Bi4AsO4I [C2/m], -0.75% strain applied along the [001] axis; SevenNet-0 (machine-learned potential); strain energy 0.233 meV/atom; tension-positive uniaxial stress -0.481 GPa
intermetallic FePtNi2 [Pmma], -1.2% strain applied along the [100] axis; PBEsol; unit-cell parameter a 5.172 Å; lattice constant b 3.568 Å; lattice constant c 5.160 Å; crystal density 12.85 g/cm3; average nearest-neighbour interatomic distance 2.466 Å; shortest center-to-vertex distance in the Fe coordination polyhedron 2.393 Å
ordered In0.25Al0.75Sb0.25As0.75 [R3m]; MACE-MPA-0 (machine-learned potential); minimum optical phonon frequency ω_min at the Γ point (imaginary modes negative) 23.53 cm^-1
orthorhombic GeS, ε_biax = +3% in the (100) plane; rev-vdW-DF2; cell volume per atom 22 Å³/atom [measured: unstrained GeS (Pnma): volume 20.54 Å³/atom (diffraction)]